Calculated properties

Calculations on PbZn₃Se₂Te₂ (No. 160) with PBE yield a volume per atom of 31.7 Å3/atom. Calculations on FeCoPtNi (No. 47) (under uniaxial strain of -1.5% in the [010] direction) with EAM (force field) yield a volume per atom of 11.7 Å3/atom. Calculations on AgPrH₂ (No. 164) (at 1.5 gigapascals) with LDA (VWN) yield a magnetic moment of 0.51 μB per atom. Calculations on Hf₃Ru₃As₂P (No. 174) with PET-MAD-S 1.6 (machine-learned potential) yield an elastic stiffness c44 of 75.62 GPa. Calculations on CoNi₃Ge₈ (No. 123) with SevenNet-l3i5 (machine-learned potential) yield a bulk modulus K of 101 GPa. Experiment gives Rh2O3 (R-3c) a band gap of 1.4 eV (I). With HSE06@PBE, we obtain for alpha-Rh₂O₃ a calculated band gap of 1.95 eV. Calculations on BaPb2Bi2 (P-3m1) with PBE+D3(BJ) yield a volume per atom of 38.2 Å3/atom. With SevenNet-l3i5 (machine-learned potential), we obtain for HfNbNO3 (P21) (-0.5% biaxial strain in the (001) plane) a volume per atom of 11.5 Å3/atom. Calculations on a sheet of ZnGeBr6 with LDA yield a frequency of the lowest Γ-point optical mode (negative values denote imaginary frequencies) of 56.74 1/cm. Calculations on CuAu-ordered InGaP2 (P-4m2) with PBE yield an enthalpy of formation of -0.34 eV/atom. Calculations on FeZn (Pm-3m) with optB88-vdW yield a volume per atom of 12.3 Å3/atom. Calculations on Hf₄CN₃ (No. 221) (+0.5% (001) biaxial strain) with PET-MAD-S 1.6 (machine-learned potential) yield a volume per atom of 11.9 Å3/atom. With PET-OMat-S (machine-learned potential), we obtain for ScGaIn₂N₄ (No. 111) a volume per atom of 14.6 Å3/atom. Calculations on AgCuO4 (Imma) (+2% uniaxial strain along [010]) with LDA yield a density of electronic states g(E) within roughly 0.4 eV on either side of the Fermi level of 0.784 states/eV per atom and a highest spin magnetic moment among all atomic sites of 0.014 μ_B. When MoCo2B4 (Immm) is measured, a = 3.018, b = 3.079, c = 12.57 Å (diffraction, on the paper's own axes). Calculations on MoCo₂B₄ (No. 71) (+1.5% (010) biaxial strain) with PBEsol yield a cell parameter a of 3.052 Å, a lattice parameter b of 3.001 Å, a cell length c of 12.55 Å, a volumetric mass density of 7.427 g/cm³, a mean nearest-neighbor separation of 1.951 Å and a smallest first-neighbour distance of boron of 1.810 Å. With r2SCAN+D3(BJ), we obtain for SnF₂Br₂ (No. 65) (-1.2% (010) biaxial strain) (remark: doubtful) a m_h* (harmonic average over directions) of 2.979 m₀. In the lab, CrNiAs (P-62m) shows a = 6.102, c = 3.654 Å (diffraction). Calculations on CrNiAs (P-62m) with PBE yield a cell parameter a of 6.216 Å, a cell length c of 3.623 Å, a volumetric mass density of 7.627 g/cm³ and a mean nearest-neighbor separation of 2.412 Å. With r²SCAN, we obtain for Na₂VF₆ (No. 164) a density of electronic states g(E) within roughly 0.2 eV on either side of the Fermi level of 0.578 states/eV per atom, a spin polarisation near the Fermi level of 100 % and a highest spin magnetic moment among all atomic sites of 0.992 μ_B. Experimentally, unstrained Co3S4 (Fd-3m) has a volume of 14.84 Å³/atom (diffraction). With PBE, we obtain for Co₃S₄ (No. 227) (+1.5% (110) biaxial strain) a volume per atom of 14.5 Å3/atom. With AM05, we obtain for B2 MgLa (No. 221) (remark: without LO-TO splitting) a maximum zone-center phonon frequency (no LO-TO splitting) of 204 1/cm. With PBEsol+D3, we obtain for Sn4GeSe10 (P-3m1) (-1.2% uniaxial strain along [1-100]) a calculated band gap of 0.00 eV. With LAK, we obtain for a freestanding sheet of ScAlO₃ (remark: doubtful) an electron affinity (EA) of 5.45 eV. With HSE06@PBE, we obtain for SrAl₂ZrO₆ (No. 44) ((001) plane strained biaxially by +1.6%, remaining dimensions unchanged) a calculated E_g^dir of 5.489 eV. Calculations on NbSi₃C₂Ge₂ (No. 156) with vdW-DF-cx yield a density of electronic states g(E) within roughly 0.4 eV on either side of the Fermi level of 0.393 states/eV per atom.